[PBEsol] YFe2GeSi (space group I4mm, #107): bulk modulus K = 147 GPa
[PBEsol] TaNb3PN3 (space group Cm, #8): E_f = -1.1 eV atom⁻¹
[PBEsol] Ni4Zn3Al (space group I4/mmm, #139), at a pressure of 5 GPa: lowest q = 0 optical phonon frequency ν_opt (minus sign if imaginary) = 170.3 cm^-1
[r2SCAN] Y2C3N6 (space group C2/m, #12), -2.4% (001) biaxial strain: strain energy per atom = 8.344 meV per atom, mean biaxial stress (tension positive) = -4.548 GPa
[PBEsol] KInSi2O6 (space group C2/c, #15): cell volume per atom = 12 Å³/atom
[AM05] Li2Ca4PNSe2 (space group I4/mmm) (remark: doubtful): direction-averaged optical dielectric constant = 7.027, mean long-wavelength refractive index = 2.651
[PBEsol] Pb2SeTe (space group R-3m): calculated smallest valence-to-conduction band gap at the same k-point = 0.420 eV [experiment: PbSe0.5Te0.5 (alloy, Fm-3m): band gap = 0.3 eV (300 K, optical gap)]
[rSCAN] Ga2AlP3 (space group I-4m2, #119), at a pressure of 6 GPa: calculated smallest valence-to-conduction band gap at the same k-point = 2.036 eV